Computed values

Calculations on the copper tin antimonide Cu5SnSb [#123] with HSE (remark: doubtful: it relaxed to a cell whose proportions differ from the given one's by over 8%; without LO-TO splitting) yield a highest phonon wavenumber at q = 0 (without LO–TO splitting) of 188 cm^-1.

With r²SCAN, we obtain for ordered Sr0.5Ca0.5Br [#166] (remark: without LO-TO splitting) a highest phonon wavenumber at q = 0 (without LO–TO splitting) of 154 cm^-1.

With GGA-PBEsol, we obtain for ZnGa2GeN4 [I-42m] (remark: without LO-TO splitting) a highest phonon wavenumber at q = 0 (without LO–TO splitting) of 713 cm^-1.

Calculations on LaPdSiN [#129] with PET-OMat-S (machine-learned potential) (remark: without LO-TO splitting) yield a highest phonon wavenumber at q = 0 (without LO–TO splitting) of 761 cm^-1.

With r²SCAN, we obtain for the Ti-Ag compound Ti3Ag [#223] (-1% biaxial strain in the (001) plane) (remark: without LO-TO splitting) a highest phonon wavenumber at q = 0 (without LO–TO splitting) of 305 cm^-1.

Calculations on the Pt-Ni-Au compound Pt3Ni2Au [#123] (at 10 GPa) with SevenNet-0 (machine-learned potential) (remark: without LO-TO splitting) yield a highest phonon wavenumber at q = 0 (without LO–TO splitting) of 234 cm^-1.

Calculations on AgZn3InSe5 [P1] with GGA-PBEsol (remark: without LO-TO splitting) yield a highest phonon wavenumber at q = 0 (without LO–TO splitting) of 232 cm^-1.

With HSE, we obtain for the sodium copper rhodium chloride Na2CuRhCl6 [#146] (remark: without LO-TO splitting) a highest phonon wavenumber at q = 0 (without LO–TO splitting) of 328 cm^-1.

With HSE06+D3, we obtain for C2HgN2S2 [#12] (at 1.5 GPa) (remark: without LO-TO splitting) a highest phonon wavenumber at q = 0 (without LO–TO splitting) of 2233 cm^-1. Experiment gives C2HgN2S2 (C2/m) at ambient pressure a highest zone-centre phonon of 2112 cm⁻¹ (Raman spectroscopy).

Calculations on the Zr-Ti-Au compound Zr2TiAu [#123] with PET-OMat-S (machine-learned potential) (remark: without LO-TO splitting) yield a highest phonon wavenumber at q = 0 (without LO–TO splitting) of 243 cm^-1.

Calculations on the lead mercury telluride PbHg3Te4 [#215] with LDA (remark: without LO-TO splitting) yield a highest phonon wavenumber at q = 0 (without LO–TO splitting) of 128 cm^-1.

Calculations on ordered SnS0.5Se1.5 [#164] with rVV10 (remark: without LO-TO splitting) yield a highest phonon wavenumber at q = 0 (without LO–TO splitting) of 264 cm^-1.